Calculated properties

Q: What does HSE06 give for the (100) surface of BaSF (C2/m) (11.7 Å film)?
A: The calculated smallest direct gap is 2.935 eV.
As measured, bulk BaSF (C2/m) has a band gap of 2.7 eV (optical reflectance).

Q: What does HSE06 give for a (100) film of CaPdAuGa2 (about 8 Å thick (on the ordered crystal's own axes), with Ag for the outermost Au)?
A: The calculated band gap is 0.00 eV.

Task: estimate the PBEsol result for a boron dopant on a carbon site (site 1 of 3) in orthorhombic CrZrTaC3 (Imm2, no. 44) (1 in 15).
Answer: lattice constant a 3.137 Å, lattice constant b 4.482 Å, lattice constant c 9.263 Å, mean distance from the doped site to its 6 nearest neighbours 2.252 Å and change in volume per atom 0.355 %

Task: estimate the r2SCAN result for orthorhombic ZrNiGe(001) surface (Pnma, no. 62) (14.6 Å film).
Answer: mean distance to the nearest neighbour 2.507 Å, distance between the film's outermost nuclei 13.43 Å and shortest distance between two atoms 2.337 Å